{"formula": "cesium sulfide (Cs2S)", "sg": "Fm-3m, No. 225", "xc": "HSE06+D3", "calculated minimum direct energy gap [eV]": 3.56, "theoretical density [g/cm^3]": 3.92, "measured": "Cs2S (Pnma): density = 4.15 g/cm³ (pycnometric)"}
{"formula": "RuB4", "sg": "P42/nmc", "xc": "HSE06 hybrid DFT", "calculated minimum direct energy gap [eV]": 2.54, "bandgap calculated with spin–orbit coupling (SOC) [eV]": 2.38, "theoretical density [g/cm^3]": 6.25, "energy relative to competing phases [meV atom⁻¹]": 143}
{"formula": "CaGe3Te4", "sg": "R3m", "xc": "HSE06 hybrid DFT", "calculated minimum direct energy gap [eV]": 1.22}
{"formula": "B4Cs5O12Sc2Tl", "sg": "P-1, No. 2", "xc": "r2SCAN meta-GGA", "calculated minimum direct energy gap [eV]": 3.90}
{"formula": "AsGeSe", "sg": "Pnna, No. 52", "xc": "HSE06+D3", "calculated minimum direct energy gap [eV]": 2.06, "theoretical density [g/cm^3]": 5.22, "energy relative to competing phases [meV atom⁻¹]": -6, "measured": "density = 5.03 g/cm³ (X-ray density, X-ray diffraction)"}
{"formula": "iron oxide (Fe5O8)", "sg": "P43212, No. 96", "xc": "r²SCAN+U", "calculated minimum direct energy gap [eV]": 0.20}
{"formula": "Mg7O24Si8", "sg": "C2/m, No. 12", "xc": "HSE06 hybrid DFT", "calculated minimum direct energy gap [eV]": 5.68}
{"formula": "O3TeZn", "sg": "Pbca, No. 61", "xc": "HSE06 hybrid DFT", "calculated minimum direct energy gap [eV]": 4.87}
{"formula": "Ca2TiS4", "sg": "Pbam", "xc": "r²SCAN+rVV10", "calculated minimum direct energy gap [eV]": 0.69}
{"formula": "inverse spinel Ga2NiO4", "sg": "Imma, No. 74", "xc": "r²SCAN+U", "calculated minimum direct energy gap [eV]": 2.82, "measured": "Ga2NiO4 (alloy, Fd-3m): band gap = 3.8 eV (film, spectroscopic ellipsometry)"}
{"formula": "LaNaP4S12Sn2", "sg": "P1, No. 1", "xc": "SCAN", "calculated minimum direct energy gap [eV]": 2.58, "bandgap calculated with spin–orbit coupling (SOC) [eV]": 2.45}
{"formula": "TbB3O6", "sg": "Pca21", "xc": "HSE06 hybrid DFT", "remark": "4f levels left out", "calculated minimum direct energy gap [eV]": 7.45}
{"formula": "Cu4MgNb2Te8", "sg": "I-42m", "xc": "HSE06 hybrid DFT", "calculated minimum direct energy gap [eV]": 1.77}
{"formula": "Lu2S2Sc2Se2Te3", "sg": "P-1, No. 2", "xc": "r²SCANh", "calculated minimum direct energy gap [eV]": 1.32, "theoretical density [g/cm^3]": 5.88, "energy relative to competing phases [meV atom⁻¹]": 78}
{"formula": "Ba2AgInP2H2", "sg": "Pmna", "xc": "HSE06 hybrid DFT", "calculated minimum direct energy gap [eV]": 1.68}
{"formula": "perovskite LaLuO3", "xc": "HSE06 hybrid DFT", "calculated minimum direct energy gap [eV]": 6.37, "measured": "optical gap = 5.6 eV (perovskite)"}